{"formula": "GaAlN2", "sg": "Pmn21", "case": "-1.5% biaxial strain in the (001) plane", "xc": "r²SCAN", "volume [Å³/atom]": 10.7}
{"formula": "BaSrCrTaO6", "sg": "F-43m", "case": "at 4 GPa", "xc": "HSE12", "remark": "not the ground state", "volume [Å³/atom]": 12.3}
{"formula": "Ba3Ti2O7", "sg": "Fmm2", "case": "at 2.5 GPa", "xc": "rigid-ion Morse (force field)", "remark": "doubtful", "volume [Å³/atom]": 14.0}
{"formula": "MgAg2SnSe4", "sg": "P-42m", "case": "+1.5% uniaxial strain along [001]", "xc": "PBEsol", "volume [Å³/atom]": 26.8}
{"formula": "CdMgRb2F6", "sg": "Fm-3m", "xc": "PBEsol", "volume [Å³/atom]": 15.1}
{"formula": "Al4C2SSe", "sg": "I-4", "xc": "r²SCAN", "volume [Å³/atom]": 15.8}
{"formula": "CdGa4Bi4Te", "sg": "R3m", "case": "+1.5% biaxial strain in the (11-20) plane", "xc": "HISS+SOC", "volume [Å³/atom]": 33.0}
{"formula": "MgTe", "sg": "F-43m", "xc": "PET-MAD-S 1.6+D3(BJ) (machine-learned potential)", "volume [Å³/atom]": 33.1, "expt.": "MgTe (P63mc): volume 32.42 Å³/atom (diffraction)"}
{"formula": "Ti2Ru3RhAl2", "sg": "P4/mmm", "xc": "HSE06", "volume [Å³/atom]": 13.7}
{"formula": "Ca3Si5", "sg": "P-62m", "xc": "mBEEF", "volume [Å³/atom]": 22.7}
{"formula": "VPbO2", "sg": "R-3m", "case": "-1% uniaxial strain along [11-20]", "xc": "SevenNet-l3i5 (machine-learned potential)", "volume [Å³/atom]": 15.5}
{"formula": "Zn4AsPN6", "sg": "Cm", "case": "-1% biaxial strain in the (010) plane", "xc": "r²SCAN", "volume [Å³/atom]": 10.8}
{"formula": "InGa2Al3Sb6", "sg": "P3m1", "case": "at 4 GPa", "xc": "PBEsol", "volume [Å³/atom]": 27.9}
{"formula": "Mg2C3", "sg": "C2/m", "xc": "PBEsol", "volume [Å³/atom]": 10.8}
{"formula": "GaAl2BN4", "sg": "I-4", "xc": "LDA", "volume [Å³/atom]": 9.3}
{"formula": "LaSi2Ge3", "sg": "Imm2", "xc": "PET-OMAD-S (machine-learned potential)", "volume [Å³/atom]": 19.4}
{"formula": "GaCu2BSe4", "sg": "I-4", "xc": "PBEsol+D3(BJ)", "volume [Å³/atom]": 18.5}
{"formula": "Pt3YP", "sg": "P4mm", "xc": "rSCAN", "volume [Å³/atom]": 17.4}
{"formula": "Ca3PCl3", "sg": "Pm-3m", "xc": "LDA", "volume [Å³/atom]": 24.2, "expt.": "volume 26.22 Å³/atom (diffraction)"}
{"formula": "CoRuCaAs2", "sg": "I-4m2", "xc": "PBEsol", "volume [Å³/atom]": 16.9}
{"formula": "Sc3AsS2", "sg": "Immm", "xc": "PBEsol", "volume [Å³/atom]": 18.0}
{"formula": "Mn3ZnTe4", "sg": "R3m", "xc": "SevenNet-0 (machine-learned potential)", "remark": "not the ground state", "volume [Å³/atom]": 31.6}
{"formula": "tetragonal zircon BiVO4", "sg": "I41/amd", "xc": "HSE06", "volume [Å³/atom]": 14.3, "expt.": "volume 14.63 Å³/atom (diffraction)"}
{"formula": "Sn2SrBaN4", "sg": "I-4", "case": "+1% uniaxial strain along [110]", "xc": "PBEsol", "volume [Å³/atom]": 17.5}